We ran MACE-MPA-0 (machine-learned potential) on sodium lithium tantalum oxide (NaLiTa2O6) (R3) and found that its cell volume per atom is 11.7 Å³/atom.
We ran PBE+D3(BJ) on HfZrSe2Te2 (Pm) and found that its cell volume per atom is 26.5 Å³/atom.
We ran PBEsol on beta-Si3N4 and found that its cell volume per atom is 10.5 Å³/atom. Measurements on it find a volume of 10.42 Å³/atom (diffraction).
We ran PET-OMat-S (machine-learned potential) on europium strontium oxide (EuSrO2) (P4/mmm) and found that its cell volume per atom is 17.1 Å³/atom.
When GaAlSb2 (R3m) is calculated with MACE-MPA-0+D3(BJ) (machine-learned potential), the cell volume per atom is 28.8 Å³/atom.
When magnesium zinc selenide (MgZnSe2) (R3m) is calculated with SevenNet-0 (machine-learned potential), the cell volume per atom is 25.3 Å³/atom.
When yttrium thorium nitride (YTh3N4) (Pm-3m) is calculated with LDA, the cell volume per atom is 16.1 Å³/atom.
When sodium bismuth selenide (NaBiSe2) (R3m) is calculated with PET-OMat-S (machine-learned potential), the cell volume per atom is 36.3 Å³/atom.
When Cd2HgSTe2 (Imm2) is calculated with PET-MAD-S 1.6 (machine-learned potential), the cell volume per atom is 31.9 Å³/atom.
We ran PW91 on perovskite CsCdF3 and found that its cell volume per atom is 18.7 Å³/atom.
When tin lead silicide (SnPb2Si) (P3m1) is calculated with PET-OMAD-S (machine-learned potential), the cell volume per atom is 33.7 Å³/atom.
When Sn2SSe (Amm2) is calculated with LDA, the cell volume per atom is 23.9 Å³/atom.